DFT results

## Hf9Mo4B (P63/mmc), (21-31) surface
DFT-r2SCAN results
γ_surf: 2.44 J/m^2

## rhombohedral SnInCl3(01-12) surface (R-3, rhombohedral)
r²SCAN+rVV10 results
electron affinity at the semilocal level: 2.82 eV
IE (semilocal DFT): 5.74 eV

## Ba2GeSe4 (Ama2)
r²SCAN+rVV10 results
bulk modulus B: 30 GPa

## monoclinic sodium ditellurite (C2/c, monoclinic)
the study of doping limits (r²SCAN, against HSE06's band edges) results
n-type pinning energy below the CBM: 1.38 eV
E_pin(p-type) − E_VBM: 0.85 eV

## tetragonal ZnLa2BaO5 (I4/mcm, tetragonal)
DD-r²SCANH with spin-orbit coupling results
calculated bandgap energy: 5.46 eV
experimental value: optical gap = 4.7 eV (roughly, from a Tauc plot for an indirect gap, at an unstated temperature, by diffuse reflectance, on a powder)

## CoTh3Te2 (C2/m)
DFT-r2SCAN results
atomic volume: 29.9 Å³/atom

## NiAuBi3 (P21/m)
DFT-r2SCAN results
mass density: 11.71 g/cm^3
energy above the lowest-energy combination of other phases: 21 meV atom⁻¹
cohesive energy E_c: 2.97 eV atom⁻¹
Fermi-level density of states: 0.43 per eV per atom

## tetragonal scheelite BiVO4 (I41/a)
an optimally tuned hybrid (PBE-based, with a spin-orbit correction) results
calculated difference between the minimum direct gap and the fundamental gap with the optimally tuned hybrid functional: 0.08 eV